DFT results

LiCaAlF6 (P-31c); GGA-PBE; cell volume per atom 12.1 Å^3/atom; vs measured: volume 11.63 Å³/atom (diffraction)
cesium azide (R-3m); r2SCAN+rVV10; cell volume per atom 26.9 Å^3/atom
rubidium hexafluoroarsenate (R-3); HSE06; theoretical minimum vertical gap between the valence and conduction bands 8.18 eV; ρ_calc 3.47 g/cm^3; decomposition energy (negative if stable) -249 meV/atom
spinel MnS4Sc2, double counting: following, kelvin: 600; PBEsol+DMFT at 600 K, paramagnetic; Eg (DMFT, paramagnetic) 1.6 eV; largest long-lived local moment along one axis in paramagnetic DMFT 4.7 Bohr magnetons; largest unscreened (instantaneous) local moment along one axis within DMFT 4.76 Bohr magnetons
AgF4Li (Pmna); r²SCAN; magnetization M 0.00 Bohr magnetons per atom
Pd3Pb2S2 (Imma); r²SCAN; ρ_calc 9.04 g/cm^3; decomposition energy (negative if stable) 27 meV/atom; cohesive energy per atom 3.87 eV/atom; DOS at the Fermi level 0.25 per eV per atom; vs measured: Pd3Pb2S2 (laflammeite, monoclinic): density 9.41 g/cm³ (natural mineral, calculated from X-ray cell)
FeHg3Se4 (R3m), double counting: fixed, kelvin: 600; PBEsol+DMFT at 600 K with a fixed double counting, paramagnetic; DMFT spectral gap in the paramagnetic state 0.0 eV; largest long-lived local moment along one axis in paramagnetic DMFT 3.4 Bohr magnetons; largest unscreened (instantaneous) local moment along one axis within DMFT 3.44 Bohr magnetons
BiTiS2 (P63/mmc); r²SCAN; cell volume per atom 22.0 Å^3/atom
TbCo2B2 (I4/mmm); GGA-PBE; elastic shear modulus 106.2 GPa; tensile modulus 256 GPa
magnesium acetylide (C2/c); HSE06; theoretical minimum vertical gap between the valence and conduction bands 4.81 eV
potassium magnesium vanadate (I-4); r²SCAN; cell volume per atom 17.3 Å^3/atom
AlCl7NaSb (Cc); GGA-PBE; ρ_calc 2.03 g/cm^3; decomposition energy (negative if stable) 11 meV/atom; cohesive energy per atom 3.11 eV/atom
Lu5Sn3 (P63/mcm); r²SCAN; ρ_calc 9.78 g/cm^3; decomposition energy (negative if stable) -101 meV/atom; cohesive energy per atom 4.67 eV/atom; DOS at the Fermi level 0.50 per eV per atom
LaRe2Ni9 (R-3m), no spin; r²SCAN; bulk modulus B0 202 GPa
Li2Mg3Sn2 (Ibam); r²SCAN; ρ_calc 3.44 g/cm^3; decomposition energy (negative if stable) 18 meV/atom; cohesive energy per atom 2.44 eV/atom; DOS at the Fermi level 0.053 per eV per atom
Rb2CoMnO4 (I-4), double counting: fixed, kelvin: 600; PBEsol+DMFT at 600 K with a fixed double counting, paramagnetic; DMFT spectral gap in the paramagnetic state 0.0 eV; largest long-lived local moment along one axis in paramagnetic DMFT 3.1 Bohr magnetons; largest unscreened (instantaneous) local moment along one axis within DMFT 3.38 Bohr magnetons
Ag3KSe2 (C2/m); HSE06; theoretical minimum vertical gap between the valence and conduction bands 1.24 eV
KCuHfSe3 (P21/m); r²SCAN; magnetization M 0.00 Bohr magnetons per atom
Ni7O8 (P4/mmm); r2SCAN+U; cell volume per atom 9.5 Å^3/atom
half-Heusler CoSbZr; GGA-PBE; magnetization M 0.00 Bohr magnetons per atom
F6NpRb2 (Cmcm); r²SCAN; cell volume per atom 17.4 Å^3/atom
Ni12Si5 (I4/m); r²SCAN; magnetization M 0.00 Bohr magnetons per atom
LiBF4 (Cmcm); r2SCAN0; theoretical minimum vertical gap between the valence and conduction bands 12.67 eV; ρ_calc 2.56 g/cm^3; decomposition energy (negative if stable) 7 meV/atom; vs measured: LiBF4 (P3121): density 1.967 g/cm³
AcSeF (P4/nmm); r2SCAN+rVV10; ρ_calc 8.04 g/cm^3; cohesive energy per atom 5.91 eV/atom